First-principles data

* niobium monohydride (001) in I4/mmm, #139, 11.8 Å thin film: WC computed band gap 0.0 eV
* InGaN2 in Cm, (010) surface, 5.0 Å film: HSE06@PBE ionization energy 6.2 eV
* HfZrSn2O8 in Pmm2, #25: DFT (r2SCAN) mean distance from Zr to its 5 nearest neighbours 2.037 Å
* PtS in P42/mmc: DFT-PBEsol volume 18 Å³ per atom; vs lab value: volume 18.36 Å³/atom (diffraction)
* In2GaAlO6 in R3, neutral In-on-Al antisite, 40-atom cell: HSE06@PBE computed widest gap near the Fermi level 3.686 eV, computed gap between filled and empty levels 3.686 eV
* Hg4TiGeSe8 in C2, #5: DFT (r2SCAN) lattice constant a 8.186 Å, lattice constant b 11.54 Å, lattice constant c 8.197 Å
* TiHf2NbC4 in C2/m, #12: DFT (r2SCAN) (remark: doubtful: it includes the strain energy of another functional's geometry) formation energy -1.0 eV per atom
* CdZn2S2Se (100) in I-4m2, #119, 7.9 Å thin film: DFT (r2SCAN) mean distance to the nearest neighbour 2.351 Å, distance between the film's outermost nuclei 6.343 Å, shortest distance between two atoms 2.275 Å
* PbSnO2 in P4mm, #99, V_{Sn}^0, 32 atoms per supercell, pure elements as reference: SevenNet-0 (machine-learned potential) (remark: doubtful: it includes the strain energy of another functional's geometry) formation energy 2.2 eV
* Al2PAs in R3m, #160: HSEsol computed widest gap near the Fermi level 1.952 eV, computed gap between filled and empty levels 1.952 eV
* Sc4InN5 (001) in I4/m, #87, 9.1 Å thin film: DFT-PBE surface energy 1.1 J/m²
* tungsten digermanide in I4/mmm, #139, V_{Ge}^0, supercell of 48 atoms: DFT-PBEsol density of states within about 0.4 eV of the Fermi level 0.305 states/eV per atom
* Bi2TeSe in R-3m, #166: PET-OMat-S (machine-learned potential) (remark: without LO-TO splitting) highest zone-center phonon 123 cm⁻¹
* Ta2Hf2CN3 in P-6m2, W substituting for Hf, 1 in 8: DFT (r2SCAN) lattice constant a 3.137 Å, lattice constant c 10.63 Å, mean distance from the doped site to its 6 nearest neighbours 2.279 Å, change in volume per atom -0.699 %
* Pd3Ni (001) in C2/c, #15, 4.4 Å thin film: DFT (r2SCAN) (remark: doubtful: it includes the strain energy of another functional's geometry) surface energy 1.5 J/m²
* Ga3Ge2 (10-11) in R-3m, #166, 7.9 Å thin film: DFT-PBE surface energy 0.3 J/m²
* rutile tin dioxide (100) in P4_2/mnm, #136, 11.9 Å thin film: RPBE electron affinity 6.8 eV; vs lab value: SnO2 (P42/mnm): electron affinity 4.45 eV
* Mg5In2 in C2/m, #12: DFT-PBE lattice constant a 15.90 Å, lattice constant b 6.233 Å, lattice constant c 7.429 Å, β of the conventional cell 117.1 °
* MoSeTe in P63mc: PBE0@PBE computed band gap 1.6 eV
* AgBiCrMoO8 in I-4, #82: DFT-PBEsol energy of mixing from AgBiCr2O8 and AgBiMo2O8 in the I-4 structure -2.315 meV/atom
* cadmium stannate (010) in Pbam, #55, 14.9 Å thin film: SevenNet-l3i5 (machine-learned potential) surface energy 0.8 J/m²
* BiSbI6, sheet: DFT-PBE mean in-plane Young's modulus of the sheet 10.02 N/m
* zinc-blende GaAs in F-43m, (110) surface, 4.0 Å film: PBE+SOC (remark: doubtful: it includes the strain energy of another functional's geometry) surface energy 0.5 J/m²; vs lab value: surface energy 0.76 J/m² (single crystal, (110) face, double cantilever beam)
* cinnabar-type mercury selenide (10-10), 9.8 Å thin film: HSE06@PBE ionization energy 6.4 eV; vs lab value: HgSe (F-43m): ionisation energy 5.8 eV (photoelectric threshold)